Cs2PdI6 (cesium palladium iodide) in I4/mmm, -0.5% biaxial strain parallel to (001)
functional: MACE-MPA-0 (machine-learned potential)
volume: 44.6 Å³ per atom

Cs2PbClF6 in Fm-3m
functional: DFT (r2SCAN)
volume: 22.7 Å³ per atom

NbSi7C8 in Cm
functional: GFN1-xTB (tight binding)
volume: 11.6 Å³ per atom

HfTaGeO6 in Imm2
functional: DFT (r2SCAN)
volume: 10.2 Å³ per atom

ZrTi3Si2Ge2 in Pm
functional: DFT (r2SCAN)
volume: 16.1 Å³ per atom

trigonal tellurium
functional: DFT (PBE)
volume: 34.6 Å³ per atom
experiment: volume 34.00 Å³/atom (diffraction)

Zn2Al2S5 in P-3m1
functional: PET-OMat-S+D3(BJ) (machine-learned potential)
volume: 17.1 Å³ per atom

Li2SnWO6 (lithium tin tungsten oxide) in R3
functional: DFT (PBE)
volume: 10.7 Å³ per atom